Computed values

According to PBEsol, Pb substituting for In (site 5 of 7) in In7GaN8 [P3m1] (14.3% Pb) has a calculated gap between filled and empty levels of 0.000 eV.
At the rev-vdW-DF2 level, TiNbN2 [P-6m2] shows a calculated band gap of 0.00 eV.
According to r²SCAN, FeNiAl2 [Fm-3m] has a density of states within about 0.4 eV of the Fermi level of 0.509 states/eV per atom, a spin polarisation near the Fermi level of 15.28 % and a largest spin moment on one atom of 0.949 μB.
According to PBE, a (11-20) slab of Zn3SeTe2 [P3m1, trigonal] (6.4-Å-thick slab) has an ionization energy of 5.39 eV.
At the LDA level, the V_Zn^0 defect (site 2 of 2) in MgZn2Te3 [P-4m2, tetragonal] (24-atom host supercell) (remark: doubtful) shows a net spin moment of the cell of 0.293 μB and a largest spin moment on one atom of 0.073 μB.
According to r²SCAN, a (11-20) slab of NiFe [P-6m2, hexagonal] (7.4-Å-thick slab) has a largest spin moment on one atom of 3.125 μB.
According to PBEsol, a (100) slab of orthorhombic perovskite CaMnO3 (10.6-Å-thick slab) (remark: not the ground state) has a largest spin moment on one atom of 2.252 μB.
According to LDA, the Sb_Te defect (site 3 of 3) in ordered MoSe0.5Te1.5 [P3m1, trigonal] (substitution level 1/12) (remark: doubtful: it includes the strain energy of another functional's geometry) has a substitution energy of 1.05 eV.
At the PBE+D3(BJ) level, the (11-20) surface of LiCl [P63mc] (7.9 Å film) (remark: doubtful: it includes the strain energy of another functional's geometry) shows a surface energy of 0.34 J/m2.
At the revPBE+D3(BJ) level, AlH3 [Pnnm, orthorhombic] shows an energy of formation of 0.03 eV/atom. Experimentally, AlH3 (Pnnm) has a formation enthalpy of -7.1 kJ/mol (powder, DSC).
At the PBE level, a (101) slab of Li4WO4 [I4/m, tetragonal] (8.8-Å-thick slab) shows a mean distance to the nearest neighbour of 1.890 Å, a distance between the film's outermost nuclei of 7.579 Å and a shortest distance between two atoms of 1.872 Å.
At the MACE-MPA-0 (machine-learned potential) level, ordered Zn0.25Cd0.75 [Immm, orthorhombic] shows a volume of 22.0 Å³/atom.
According to vdW-DF-C09, AlVSe2Te2 [Pm, monoclinic] has a net moment of 0.17 μB/atom.
At the PBE level, the V_Sc^0 defect in L12 ScPt3 (32-atom supercell, Pt-rich conditions) shows a defect formation energy of 0.86 eV.
According to PET-OMat-S (machine-learned potential), PtSi4 [P4/nbm, tetragonal] has a volume of 15.4 Å³/atom.
According to MACE-MPA-0+D3(BJ) (machine-learned potential), the S_Se defect (site 4 of 7) in ordered HfSe1.75Te0.25 [Pm, monoclinic] (substitution level 1/14) has a substitution energy of -0.49 eV.
At the LDA level, a (0001) slab of hexagonal La2O3 (6.2-Å-thick slab) shows an ionization energy of 5.97 eV.
According to PBEsol, a (0001) film of VSi2 (t ≈ 8 Å, outermost V atoms replaced with Nb) has a mean distance to the nearest neighbour of 2.498 Å, a height between the outermost atoms of 6.461 Å and a distance from a replaced site to the nearest atom of the rest of the film of 2.541 Å.
At the r2SCAN+rVV10 level, the In_Mn defect (site 3 of 3) in Cd2Mn3Te5 [Cm, monoclinic] (substitution level 1/9) (remark: not the ground state; doubtful: the moment doesn't fit the electron count, so bands are partly filled on this k-mesh) shows a net spin moment of the cell of 39.22 μB and a largest spin moment on one atom of 4.447 μB.
At the PBEsol level, ordered YSc0.5In1.5N3 [C2, monoclinic] shows a mean electronic relative permittivity of 9.562 and a long-wavelength refractive index (mean over directions) of 3.092.
According to rev-vdW-DF2, a sheet of ordered W0.5Mo0.5O3 [Pm, monoclinic] (2-layer) (remark: doubtful) has an electron affinity of 7.21 eV.
According to LDA, the (001) surface of rock-salt CaSe [Fm-3m] (14.7 Å film) has an ionization energy of 5.07 eV.
According to MACE-MPA-0 (machine-learned potential), the V_O^0 defect (site 3 of 3) in ordered Ge0.25Si0.75O2 [C2/m, monoclinic] (relative to the pure elements, supercell of 36 atoms) has a defect formation energy of 5.81 eV.
According to PBEsol, the Mg_Li defect in RbLi2H3 [P-3m1, trigonal] (doped with 12.5% magnesium) has a calculated widest gap near the Fermi level of 2.330 eV and a calculated gap between filled and empty levels of 0.000 eV.
According to PBEsol, WZ GaAs has a volume of 22.6 Å³/atom. Measurements on GaAs (F-43m) find a volume of 22.59 Å³/atom (diffraction).
According to rigid-ion Morse (force field), the (100) surface of tetragonal SrTiO3 [I4/mcm] (8.2 Å film) (remark: doubtful) has a surface energy of 1.62 J/m2.
At the PBEsol level, a (110) slab of Fe2PtNi [Pmmm, orthorhombic] (6.4-Å-thick slab) shows a density of states within about 0.2 eV of the Fermi level of 0.862 states/eV per atom, a spin polarisation near the Fermi level of -66.86 % and a largest spin moment on one atom of 2.854 μB.
According to RPBE+D3, a sheet of SnSeTe has a work function of 5.09 eV.
According to r²SCAN, Rb2PdC2 [P-3m1, trigonal] has a volume of 26.5 Å³/atom. In experiments on Rb2PdC2 (P-3m1), the volume is 26.30 Å³/atom (diffraction).
According to PBE+D3(BJ), Bi substituting for S in Ga4Te3S [P3m1] (1 in 4) (remark: doubtful: the moment doesn't fit the electron count, so bands are partly filled on this k-mesh) has a net spin moment of the cell of 0.555 μB and a largest spin moment on one atom of 0.058 μB.
According to r²SCAN, the (11-20) surface of BaAgBi [P63/mmc] (9.8 Å film) has an electron affinity of 3.02 eV.
According to LDA, the V_Si^0 defect (site 4 of 4) in ordered Zr0.5Ti0.5Si2 [Amm2, orthorhombic] (30-atom host supercell) has a density of states within about 0.4 eV of the Fermi level of 0.310 states/eV per atom.